[PBEsol+SOC] cubic Cs₂MnFeC₆N₆ (Fm3̄m, #225): maximum site-projected spin moment = 4.411 μ_B, magnitude of the largest atomic orbital magnetic moment = 0.002 μ_B
[PBEsol+U] rhombohedral InGaCrAlO₆ (R3, #146), spins up-up-down: maximum site-projected spin moment = 2.897 μ_B, relative energy (ferromagnetic start = 0) = -0.004 meV per Cr atom
[vdW-DF-cx] monoclinic H₄FeO₂Cl₂ (C2/m, #12): maximum site-projected spin moment = 3.522 μ_B
[LDA] cubic NaAc₂RuSe₆ (Fm3̄m, #225) (remark: not the ground state): maximum site-projected spin moment = 0.669 μ_B
[MVS] Ta2VO6 (P42/mnm) (remark: not the ground state): maximum site-projected spin moment = 2.330 μ_B
[r2SCAN] monoclinic CaCr₂S₄ (P2/m, #10), spins up-up-down: maximum site-projected spin moment = 2.843 μ_B, relative energy (ferromagnetic start = 0) = -0.380 meV per Cr atom
[DD-r²SCANH] orthorhombic CrFCl₂ (Immm, #71), -1% biaxial strain in the (001) plane: maximum site-projected spin moment = 2.941 μ_B
[r²SCAN+D3(BJ)-ATM] triclinic C₁₀H₂CuF₁₂O₄ (P1̄, #2), at 3 GPa: maximum site-projected spin moment = 0.660 μ_B
[r2SCAN] SrCoPdO6 (P-31m), +1% uniaxial strain along [0001]: maximum site-projected spin moment = 1.136 μ_B, uniaxial stress σ (positive in tension) = 0.867 GPa
[HSE06] tetragonal EuZnSbF (P4/nmm, #129), +2.25% shear strain between [001] and [100]: maximum site-projected spin moment = 6.719 μ_B
[HSEsol] orthorhombic MoTlO₄ (Cmmm, #65): maximum site-projected spin moment = 0.899 μ_B
[PBEsol+U] tetragonal Na₂MnSiSe₄ (P4̄, #81): maximum site-projected spin moment = 4.508 μ_B
[mTASK] trigonal Ce₂S₂Te (P3̄m1, #164), on the lattice of Lu2S2Te: maximum site-projected spin moment = 0.932 μ_B
[r²SCAN+SOC] Rb2NiCl5 (I4mm): maximum site-projected spin moment = 0.839 μ_B, magnitude of the largest atomic orbital magnetic moment = 0.020 μ_B
[PBEsol+D3(BJ)] orthorhombic CuSiO₃ (Pmma, #51), -2.4% biaxial strain in the (001) plane (remark: not the ground state): maximum site-projected spin moment = 0.627 μ_B
[LDA] orthorhombic CrSI (Pmmn, #59): maximum site-projected spin moment = 2.649 μ_B, magnetocrystalline anisotropy energy (positive for an easy axis) = -0.120 meV/atom, E_MCA/V (easy axis positive) = -0.818 MJ/m³, orbital magnetic moment of the most magnetic element = 0.005 μ_B
[r2SCAN] tetragonal SrAcFeO₄ (I4mm, #107), spins up-up-down: maximum site-projected spin moment = 3.972 μ_B
[TASK] trigonal TiMoTaO₆ (P3̄1c, #163), +3% uniaxial strain along [11-20]: maximum site-projected spin moment = 2.586 μ_B
[HSE06] tetragonal FeAgO₄ (I4̄, #82), -0.8% biaxial strain in the (100) plane: maximum site-projected spin moment = 1.453 μ_B
[HSE06] monoclinic Mn₂GeCl₆ (C2/m, #12), spins parallel: maximum site-projected spin moment = 4.509 μ_B
[HSE06] InSnCrCl6 (P3), +4.5% shear strain between [1-100] and [11-20]: maximum site-projected spin moment = 2.837 μ_B
[optB88-vdW+U+SOC] cubic perovskite LaFeO₃: maximum site-projected spin moment = 4.450 μ_B, magnitude of the largest atomic orbital magnetic moment = 0.014 μ_B; vs measured: LaFeO3 (orthorhombic perovskite, Pnma): ordered moment = 3.9 μB (for Fe)
[r2SCAN] tetragonal ScCoC (P4₂/mmc, #131), spins alternating (100) planes (remark: doubtful): maximum site-projected spin moment = 1.378 μ_B
[PBEsol+SOC] rhombohedral PtNi₃O₆ (R3, #146) (remark: not the ground state): maximum site-projected spin moment = 1.349 μ_B, magnitude of the largest atomic orbital magnetic moment = 0.095 μ_B